## TiBi2AlO6 in R-3, (11-20) surface, 5.5 Å film
DFT-LDA results
remark: doubtful: the gap is so narrow that the bands may be crossed or inverted
theoretical band gap: 0.1 eV

## antiperovskite La3InN in Pm-3m
DFT-LDA results
theoretical band gap: 0.0 eV

## LiHg3 in P6_3/mmc, neutral H_i, biaxially strained by +1.2% in the (0001) plane, cell of 24 atoms
GGA-PBEsol results
largest shift of a host atom: 0.083 Å

## ScAg, (110)-oriented slab, thickness ≈ 12 Å, Cd substituted for the outermost Sc
GGA-PBE results
work function: 4.0 eV

## white tin (tin)
GGA-PBEsol results
volume: 27 Å³/atom
measured: volume = 27.06 Å³/atom (298 K, diffraction)

## Ga3AlP4 in I-42m
SevenNet-l3i5 (machine-learned potential) results
volume: 21 Å³/atom

## magnesium germanium nitride (MgGeN2) in R3m, (11-20) surface, t_film = 6.4 Å
r2SCAN meta-GGA results
ionization energy: 5.2 eV

## Na4SeO5 in P-1
MACE-MPA-0 (machine-learned potential) results
energy of formation: -1.4 eV/atom

## Bi2Sb2Se3STe2 in Pm, 2D sheet, 2-layer-thick film
PET-OMat-S+D3(BJ) (machine-learned potential) results
cleavage energy: 0.4 J/m2

## InGaTe2, Hg substituting for Ga in a sheet, 1 in 9
HSE06 hybrid DFT results
remark: doubtful
net spin moment of the cell: 1 μB

## VMo2NbO8 in Pmmm, Bi_Mo (site 1 of 2), 25% Bi substitution
AM05 results
density of states within about 0.4 eV of the Fermi level: 0.593 states/eV per atom
spin polarisation near the Fermi level: 24.69 %
largest spin moment on one atom: 1.315 μB

## silica (SiO2) in Ima2, neutral Vac_O (site 3 of 3), 36-site supercell, μ_Si at the Si-rich limit
PET-OMat-S+D3(BJ) (machine-learned potential) results
defect formation energy: 1.2 eV

## Pd2SiGe in Pmc2_1, Bi_Ge, 12.5% Bi substitution
r²SCAN+rVV10 results
density of states within about 0.4 eV of the Fermi level: 0.286 states/eV per atom

## WGeSi in I4mm, Sn substituting for Ge, 1 in 9
GGA-PBE results
density of states within about 0.4 eV of the Fermi level: 0.201 states/eV per atom

## brucite MgH2O2, 2D sheet, 1L
DFT-LDA results
hole mass (harmonic mean over directions): 1.139 m_e

## BaPtSb(11-20) in P-6m2, t_film = 6.9 Å
GGA-PBE results
density of states within about 0.2 eV of the Fermi level: 1.020 states/eV per atom